DFT results

Calculations on CaCoFeF6 [P42nm] with r2SCAN+U yield a ΔEf of -3.0 eV/atom.
Calculations on CsCN5 [P21/c] with r²SCAN yield a ΔEf of 0.0 eV/atom.
Calculations on Ag2HfBr6 [R-3] with r2SCAN+rVV10 yield a ΔEf of -1.1 eV/atom.
With r²SCAN, we obtain for half-Heusler GdPtSb a ΔEf of -1.3 eV/atom.
With r²SCAN, we obtain for CoMn2S4 [Imma] a ΔEf of -0.8 eV/atom.
With r²SCAN, we obtain for Ti5Bi [P-62m] a ΔEf of 0.0 eV/atom.
With r2SCAN+U, we obtain for manganese carbonate (MnCO3) [Pnma] a ΔEf of -1.8 eV/atom. Measurements on MnCO3 (R-3c) find a formation enthalpy of -892 kJ/mol (298.15 K, Holland-Powell assessment of calorimetry and phase equilibria).
Calculations on CsGd2CuTe4 [C2/m] with r2SCAN+rVV10 yield a ΔEf of -1.4 eV/atom.